As measured, AgAlS2 (I-42d) has a = 5.707, c = 10.28 Å (chalcopyrite, 298 K). With DFT (PBE), we obtain for chalcopyrite silver thioaluminate an a-axis lattice constant of 5.739 Å and a c lattice constant of 10.50 Å.
With DFT (PBEsol), we obtain for InGaN2 (space group P-4m2) (biaxially strained by -0.5% in the ordered crystal's own (001) plane) an a-axis lattice constant of 3.320 Å and a c lattice constant of 4.811 Å.
Calculations on Ge_Sb (site 1 of 2) in Ga3AsSb2 (space group P3m1) (+3% (0001) biaxial strain ({111} of the parent cubic lattice), 1 out of 8 replaced) with DFT-LDA yield an a-axis lattice constant of 4.308 Å, a c lattice constant of 10.01 Å, an average bond length at the dopant site (4 nearest neighbors) of 2.454 Å and an atomic volume change ΔΩ/Ω0 of -0.876 %.
With DFT (PBEsol), we obtain for Pb_Li (3-fold site) in Li8SnO6 (octalithium stannate) (space group R-3) (6.25% Pb substitution) an a-axis lattice constant of 5.600 Å, a c lattice constant of 16.16 Å, an average bond length at the dopant site (3 nearest neighbors) of 2.246 Å and an atomic volume change ΔΩ/Ω0 of 11.75 %.
Calculations on Cu2HgSiSe4 (space group I-4) with DFT (PBEsol) yield an a-axis lattice constant of 5.629 Å and a c lattice constant of 11.27 Å.
With DFT (PBEsol), we obtain for Ag3Cu3In2 (space group Pmm2) (remark: doubtful) an a-axis lattice constant of 2.913 Å, a b of 8.520 Å and a c lattice constant of 5.331 Å.
Calculations on Pt_Ni in ThNi2 (space group Fd-3m) (1/16 substitution) with r2SCAN meta-GGA yield an a-axis lattice constant of 7.320 Å, an average bond length at the dopant site (6 nearest neighbors) of 2.639 Å and an atomic volume change ΔΩ/Ω0 of 1.548 %.
With DFT (PBEsol), we obtain for Si_Al in alpha-lithium aluminium oxide (space group R-3m) (-0.75% (0001) biaxial strain ({111} of the parent cubic lattice), 1 out of 7 replaced) an a-axis lattice constant of 2.782 Å, a c lattice constant of 14.34 Å, an average bond length at the dopant site (6 nearest neighbors) of 1.947 Å and an atomic volume change ΔΩ/Ω0 of 0.912 %.
Measurements on PbBi4Te7 (P-3m1) find a = 4.455, c = 24.155 Å (hexagonal layered, alternating Bi2Te3 and PbBi2Te4 blocks, 300 K, powder XRD). Calculations on kochkarite (PbBi4Te7) (space group P-3m1) with PBE+D3(BJ) yield an a-axis lattice constant of 4.412 Å and a c lattice constant of 23.78 Å.
With DFT (PBEsol), we obtain for Ge_As (next to 4 Al) in InGa2Al2As5 (space group R3m) (6.67% Ge substitution) an a-axis lattice constant of 4.082 Å, a c lattice constant of 49.89 Å, an average bond length at the dopant site (4 nearest neighbors) of 2.455 Å and an atomic volume change ΔΩ/Ω0 of 0.229 %.
With DFT (PBEsol), we obtain for a (0001)-cut slab of Pt2Ga3 (film thickness ~10 Å) an a-axis lattice constant of 4.254 Å, an avg. NN distance rNN of 2.564 Å and an out-of-plane distance between the outermost atoms of 8.778 Å.
With DFT (PBEsol), we obtain for YH3O3 (space group P63) an a-axis lattice constant of 6.192 Å and a c lattice constant of 3.501 Å.
Calculations on TlGaSeTe (space group R3m) with PBE+D3(BJ) yield an a-axis lattice constant of 4.097 Å, a c lattice constant of 24.81 Å, a theoretical density of 6.642 g/cc, an avg. NN distance rNN of 2.664 Å and a mean spacing of neighbouring layers of 8.269 Å.
With r2SCAN meta-GGA, we obtain for NiZnS4 (space group P21/c) an a-axis lattice constant of 5.694 Å, a b of 5.784 Å, a c lattice constant of 5.856 Å, a theoretical density of 4.344 g/cc, an avg. NN distance rNN of 2.173 Å and a cell angle beta (conventional cell) of 90.38 °.
Measurements on SrCuP (P63/mmc) find a = 4.146, c = 8.376 Å (X-ray diffraction). Calculations on SrCuP (space group P6_3/mmc) with r2SCAN meta-GGA yield an a-axis lattice constant of 4.104 Å and a c lattice constant of 8.525 Å.
When InSe (R3m) is measured, a = 4 Å (rhombohedral, X-ray diffraction). Calculations on 3R-indium(II) selenide with r2SCAN+D3(BJ) yield an a-axis lattice constant of 4.023 Å and a c lattice constant of 25.31 Å.